Computed values

AMSET without the carriers' screening of phonons (r²SCAN's bands fitted to HSE06's, with spin-orbit coupling) gives K₂SnSbCl (P3m1) (temperature: 300, bands: hse06, carriers: electrons, doping: 19) an AMSET-predicted Seebeck coefficient α at 300 K for 10¹⁹ cm⁻³ electron doping of -151 μV/K, an AMSET power factor at 300 K and optimal electron doping of 16.2 μW/(cm K²), an n-type PF_max at 300 K (AMSET, best axis) of 24.0 μW/(cm K²), a best-to-worst-axis S²σ ratio at 300 K from AMSET, at the electron concentration that maximizes the best-axis S²σ of 25.9 and a zT_max (n-type, 300 K, assumed κ_lat) of 0.24.
strained cells' levels (r²SCAN, without spin-orbit coupling) predicts that KGaSb₄ (Pnma) (temperature: 600, bands: hse06, carriers: holes, doping: 19) has a valence-band deformation potential of 2.6 eV.
r²SCAN gives Nb₂Ge (I4/mcm) a D_calc of 8.40 g/cm³, a signed distance to the hull of all other phases (positive above) of 85 meV/atom, a cohesive energy per atom of 6.01 eV per atom and a density of states at the Fermi level of 0.62 per eV per atom.
Slack's formula on r²SCAN+rVV10's elastic constants gives Zn₂InPSe₂ (P3m1) a phonon thermal conductivity at T = 300 K (Slack model) of 4.3 W m⁻¹ K⁻¹.
r²SCAN gives Nd₄TaN₅ (C2/m) (remark: 4f moments left out) a magnetization M of 0.00 μ_B/atom.
r²SCAN predicts that ZnAl₅As₆ (P31m) has a formation energy of -0.50 eV per atom.
r²SCAN predicts that Zn₄Si₈O₁₇(BO₃)₂ (100) (P1) has a γ_surf of 0.96 J m⁻².
isotropic Eliashberg theory in r²SCAN predicts that Ba₂Ni₂Cu (P3̄m1) (spin-orbit: if heavy) has a r2SCAN superconducting transition temperature from isotropic Eliashberg theory including any spin-orbit correction of 0.0 K.
r²SCAN predicts that ReTcAlB₂ (Cmcm) has a modulus of elasticity in shear of 151 GPa and a Young's modulus (Y) of 387 GPa.
HSE06, on the structure from r²SCAN predicts that Gd2Te2O7 (Fd-3m) has a high-frequency dielectric constant (HSE06) of 6.01.
In the lab, LiGaS2 (Pna21) shows a volume of 19.90 Å³/atom (diffraction). r²SCAN+rVV10 predicts that LiGaS₂ (I4̄2d) has a cell volume per atom of 19.7 Å³/atom.
r²SCAN+rVV10 gives InAl4As5 (I-4) a formation energy of -0.56 eV per atom.
r²SCAN predicts that BaSr3Sc2Ga2O10 (P-62c) has a formation energy of -3.03 eV per atom.
r²SCAN predicts that the (001) surface of MgGa2O4 (Pnma) has a γ_surf of 1.18 J m⁻².
perturbation theory (r²SCAN) gives HgS (C2/c) (temperature: 900, bands: hse06, carriers: electrons, doping: 19) an electronic dielectric constant supplied to AMSET of 7.7.
r²SCAN gives SrBiTi₂O₆ (Fm3̄m) (remark: the magnetic order is undecided) a magnetization M of 0.03 μ_B/atom.